Q: What does PBEsol+DMFT at 300 K with a fixed double counting give for Co8Ni3Cu3 (space group P4/mmm) (double counting: fixed, kelvin: 300)?
A: The magnetic-ion PDOS normalized to the total DOS at the poorer DMFT gap edge (0 when the gap is absent or determined by a wide band) is 0.0 %.

Q: What does PBE give for monoclinic Sc2B3C7 (space group Pm, #6)?
A: The magnetic moment is 0.00 Bohr magnetons per atom.

Task: estimate the r2SCAN+rVV10 result for monoclinic NiFeO3(OH) (space group Pc, #7).
Answer: maximum magnetic moment on an individual atom 3.58 μB, magnetization 0.00 T and energy change from FM to the most stable non-FM ordering -19 meV per magnetic atom

Task: estimate the r2SCAN result for monoclinic V6O13 (hexavanadium tridecaoxide) (space group C2/m, #12).
Answer: heat of formation -2.59 eV per atom
In experiments on V6O13 (C2/m), the formation enthalpy is -1062 kcal/mol (298 K).

Task: estimate the r2SCAN result for monoclinic Cu2Hf3F15 (space group P2/m, #10).
Answer: ρ 4.44 g cm⁻³, decomposition energy (negative if stable) 161 meV/atom, energy of cohesion 5.31 eV per atom and DOS(EF) 0.08 per eV per atom

Q: What does PBE give for trigonal AuGa2Bi (space group P-3m1, #164)?
A: The magnetic moment is 0.00 Bohr magnetons per atom.

Q: What does r2SCAN+U give for tetragonal K2VF4 (space group I4/mmm, #139)?
A: The ρ is 3.06 g cm⁻³ and the decomposition energy (negative if stable) is -2 meV/atom.

Task: estimate the r2SCAN+U result for rhombohedral Mn3O4(OH)4 (space group R3m, #160) (remark: the magnetic order is undecided).
Answer: maximum magnetic moment on an individual atom 2.54 μB, magnetization 0.79 T and energy change from FM to the most stable non-FM ordering 0.0 meV per magnetic atom

Q: What does r2SCAN give for Y2ThO4F2 (space group P-3m1)?
A: The ρ is 6.89 g cm⁻³, the decomposition energy (negative if stable) is 16 meV/atom and the energy of cohesion is 7.22 eV per atom.

Task: estimate the PBE result for orthorhombic CaSc5Al2 (space group Amm2, #38).
Answer: magnetic moment 0.10 Bohr magnetons per atom

Task: estimate the r2SCAN+rVV10 result for rhombohedral RbCrO2 (space group R-3m, #166).
Answer: magnetic moment 0.00 Bohr magnetons per atom

Q: What does r2SCAN+rVV10 give for RbTl2SbF6 (space group P1)?
A: The heat of formation is -2.39 eV per atom.

Q: What does r2SCANh give for defect chalcopyrite zinc indium selenide?
A: The calculated minimum direct band gap is 2.05 eV, the ρ is 5.30 g cm⁻³ and the decomposition energy (negative if stable) is -21 meV/atom.
When it is measured, the smallest direct gap is 1.82 eV (thiogallate, 300 K, optical) and the density is 5.44 g/cm³ (defect chalcopyrite).

Q: What does r2SCAN give for tetragonal BaTiFeAs2 (space group I-4m2, #119)?
A: The heat of formation is -0.96 eV per atom.

Task: estimate the HSEsol result for trigonal RbNaCdTe2 (space group P3m1, #156).
Answer: mean atomic volume 35.1 Å3/atom

Task: estimate the PBE result for cubic Na3VTe4 (space group P-43m, #215).
Answer: mean atomic volume 54.6 Å3/atom

Q: What does r2SCAN give for orthorhombic KSr2Nb3O10 (space group Amm2, #38)?
A: The mean atomic volume is 14.6 Å3/atom.

Task: estimate the PBE result for monoclinic NbAs2 (niobium diarsenide) (space group C2/m, #12).
Answer: mean atomic volume 18.4 Å3/atom
As measured, NbAs2 (C2/m) has a volume of 18.01 Å³/atom (295 K, diffraction).

Q: What does HSE06 under pressure (with r2SCAN's cells and pressures) give for orthorhombic K2ZnSi (space group Cmcm, #63)?
A: The dE_g/d(ln V) (HSE06) is 0.71 eV and the dE_g/d ln V of the lowest direct gap (HSE06) is 0.99 eV.

Q: What does r2SCAN give for orthorhombic MgNbF7 (space group Imma, #74)?
A: The mean atomic volume is 16.1 Å3/atom.

Q: What does G0W0 from r2SCAN, before the exciton give for Ca3P3N7 (space group P2/c)?
A: The calculated Eg (G0W0, no excitonic correction) is 5.46 eV.

Q: What does r2SCAN+U give for monoclinic Rb2CuNiF6 (space group C2, #5)?
A: The max. AM spin splitting is 0.30 eV, the mean altermagnetic band splitting is 0.089 eV and the E(lowest non-altermagnetic order) − E(lowest altermagnetic order) is 0.2 meV per magnetic atom.

Q: What does r2SCAN+rVV10 give for TlLuOS (space group P63mc)?
A: The magnetic moment is 0.00 Bohr magnetons per atom.

Q: What does PBE give for V2Ru3Ge2 (space group R3m)?
A: The magnetic moment is 0.00 Bohr magnetons per atom.

Q: What does a study of an altermagnet's splitting in HSE06 (with r2SCAN+U's k-mesh correction) give for VF2 (space group P21212)?
A: The HSE06-calculated average altermagnetic (AM) splitting of opposite-spin bands is 0.008 eV.

Q: What does HSE06 give for hexagonal YbZnSi (space group P6_3/mmc, #194)?
A: The magnetic moment is 0.00 Bohr magnetons per atom.

Task: estimate the PBE result for cubic Hf2Ru3RhSi2 (space group Pn-3m, #224).
Answer: heat of formation -0.74 eV per atom

Task: estimate the r2SCAN result for monoclinic Hf2Zr3O10 (space group C2/m, #12).
Answer: ρ 8.03 g cm⁻³ and energy of cohesion 7.58 eV per atom

Task: estimate the r2SCAN result for hexagonal Nb2Ni3Ga (space group P6_3/mmc, #194).
Answer: mean atomic volume 13.3 Å3/atom

Q: What does PBE give for IrBi4Br2 (space group I4/m)?
A: The magnetic moment is 0.00 Bohr magnetons per atom.

Q: What does r2SCAN give for orthorhombic Li3AlSiO5 (space group Pna2_1, #33)?
A: The mean atomic volume is 9.9 Å3/atom.
Experiment gives it a volume of 9.91 Å³/atom (296 K, diffraction).

Task: estimate the r2SCAN+rVV10 result for monoclinic Au2AsS2 (space group C2/m, #12).
Answer: mean atomic volume 22.7 Å3/atom